Compound & Symmetry & Case & experiment & Method & Result \\
\hline
BaSrAlSbO$_{6}$ & F$\bar{4}$3m & - & - & r²SCAN & density 6.39 g/cc; E$_{coh}$ 5.44 eV per atom \\
KV$_{4}$O$_{10}$F & Cm & (010) surface plane & - & r²SCAN & E$_{vac}$ − E$_{VBM}$ 6.71 eV \\
germanium dioxide & I$\bar{4}$3m & - & GeO2 (rutile-type, P42/mnm): highest zone-centre phonon = 873 cm⁻¹ (300 K, micro-Raman spectroscopy) & a learned potential, harmonic, on a structure that the potential relaxed and DFT didn't & lowest Γ-point optical phonon frequency from a machine-learned potential (negative if imaginary) 81 cm^-1; highest Γ-point phonon frequency without LO-TO splitting (machine-learning potential) 995 cm^-1; lowest cell-doubling zone-boundary phonon frequency (MLIP, imaginary modes shown as negative) 48 cm^-1; largest imaginary phonon frequency from a machine-learning potential (given as negative, 0 if none) 0 cm^-1; MLIP maximum phonon frequency 1002 cm^-1; mean phonon frequency ⟨ω⟩ (MLIP) 443 cm^-1 \\
TiAlB$_{4}$ & P6/mmm & - & - & r²SCAN & average volume per atom 8.5 Å³ per atom \\